DFT results

AgTiSc (P4/nmm) by HISS -> V/N 19.3 Å³ per atom
AlYN2 (P2/m) by DFT-r2SCAN -> V/N 11.7 Å³ per atom
VCsOCl4 (C2) by DFT-PBEsol -> V/N 27.2 Å³ per atom
GeSiCSn (Cc), 10 GPa by HISS -> V/N 16.2 Å³ per atom
ZrOTe (P4/nmm) by PET-OMAD-S (machine-learned potential) -> V/N 19.1 Å³ per atom
Na2LaBiTe4 (P2/m) by MS2 -> V/N 33.1 Å³ per atom
CdPd2Pt (P4/mmm) by DFT-PBEsol -> V/N 15.6 Å³ per atom
ordered BeGeP0.5As1.5 (C2) by r2SCAN+D3(BJ) -> V/N 18.9 Å³ per atom
silicon monophosphide (SiP) (I4mm) by mBEEF -> V/N 15.5 Å³ per atom [lab value: SiP (Cmc21): volume 20.64 Å³/atom (293 K, diffraction)]
ordered K0.5Na0.5MgSn2O5F (C2/m) by DFT-r2SCAN -> V/N 15.7 Å³ per atom
ordered InP0.4As0.6 (Cm), 6 GPa by DFT-PBEsol -> V/N 24.9 Å³ per atom
B1 yttrium(III) nitride, uniaxially strained by -3% along [001] by HISS -> V/N 14.2 Å³ per atom [lab value: unstrained YN (Fm-3m): volume 14.65 Å³/atom (diffraction)]